Simulation summary

GGA-PBEsol gives Li₂SbNbO₆ [R3, #146] a cell volume per atom of 10.4 A^3/atom.
PBE+D3(BJ) gives ordered Ga₀.₅Al₀.₅N [P3m1, #156] (+2% biaxial strain in (0001), no Poisson relaxation) a CBM effective mass of 0.22 m0.
GW (G0W0 from PBE) predicts that InGa3P4 [Cm] has a computed direct band gap of 2.018 eV.
Experimentally, PbTiO3 (I4/m) has a volume of 14.65 Å³/atom (293 K, diffraction). GGA-PBE gives pre-perovskite lead titanium oxide a cell volume per atom of 15.3 A^3/atom.
RPBE predicts that ordered Ge₀.₄Si₀.₆ [Cm, #8] (under an applied pressure of 1 GPa) has a computed direct band gap of 0.950 eV.
GGA-PBEsol gives B₆Sb [R3̄m, #166] (remark: without LO-TO splitting) a maximum zone-center phonon frequency (no LO-TO splitting) of 981 cm^-1.
PET-OMat-S (machine-learned potential) predicts that ordered In₀.₂₅Ga₀.₇₅Sb [Amm2, #38] (remark: without LO-TO splitting) has a maximum zone-center phonon frequency (no LO-TO splitting) of 200 cm^-1.
GGA-PBEsol predicts that RbPbF3 [Pm-3m] (at 2 GPa) has a computed direct band gap of 2.595 eV.
GGA-PBEsol predicts that PtLiSi [F4̄3m, #216] has a mean density of states in a window of roughly ±0.2 eV centred on EF of 0.435 states/eV per atom and an average Fermi velocity of 8.396 10⁵ m/s.
GGA-PBE gives Si4Ge3C [P-43m] (+3% uniaxial strain along [111], other dimensions held) an average nearest-neighbor distance ⟨dNN⟩ of 2.181 Å, a shortest Si–neighbor distance in the first coordination shell of 2.043 Å and a maximum distance from Si to its first-shell neighbors of 2.082 Å.
GGA-PBE gives TaNbTiN3 [P-6] a mean density of states in a window of roughly ±0.4 eV centred on EF of 0.258 states/eV per atom.
GGA-PBEsol predicts that AlSb [F-43m] (+3% uniaxial strain along [001]) has a lowest zone-centre optic mode frequency (negative when imaginary) of 305.7 cm^-1.
PET-OMat-S (machine-learned potential) predicts that TaTiC₂ [P6̄m2, #187] has a heat of formation of -0.60 eV/atom.
SevenNet-l3i5+D3(BJ) (machine-learned potential) predicts that KNbSe₃ [R3m, #160] (remark: doubtful: the cell is unstable against strain in DFT) has a C11 of 60.63 GPa, a C12 of 50.75 GPa, a C13 of 42.27 GPa, a C33 of 65.71 GPa and a C44 of -22.41 GPa.
PET-OMat-S (machine-learned potential) gives Co₇Fe₃ [P3m1, #156] a heat of formation of 0.05 eV/atom.
PET-OMat-S (machine-learned potential) predicts that ZrPdGe₂ [Pmc2₁, #26] has a Hill shear modulus of 38.49 GPa, an isotropic Young's modulus in the Voigt–Reuss–Hill (VRH) scheme of 103.7 GPa, a polycrystalline Poisson's ratio ν (Hill average) of 0.346, a longitudinal sound velocity vl (polycrystalline) of 4.563 km s⁻¹, a transverse elastic wave velocity in the polycrystal of 2.211 km s⁻¹ and an elastic-constant Debye temperature TD of 281.9 K.